MnGa4 (space group Im-3m) by r²SCAN -> calculated energy gap 0.0 eV [measured: band gap 0 eV (a metal, no gap)]
Li$_2$CdGeSe$_4$ (space group I$\bar{4}$) by HSE -> calculated energy gap 2.8 eV [measured: Li2CdGeSe4 (Pna21): band gap 2.5 eV (powder, diffuse reflectance)]